## chalcopyrite BeGeP2, ε_[001] = +1.5%, uniaxial
PET-OMat-S (machine-learned potential) results
volume: 17.9 Å³ per atom

## zinc tantalate (P42/mnm, no. 136), ε_[110] = -2.4%, uniaxial
PET-OMat-S (machine-learned potential) results
volume: 11.7 Å³ per atom
measured: unstrained ZnTa2O6 (Pbcn): volume = 11.32 Å³/atom (diffraction)

## 4H-carborundum, ε_[0001] = +3%, uniaxial
PET-OMAD-S (machine-learned potential) results
volume: 10.6 Å³ per atom
measured: unstrained SiC (R3m): volume = 10.33 Å³/atom (diffraction)

## CSi9 (I-4, no. 82)
PBEsol results
volume: 17.6 Å³ per atom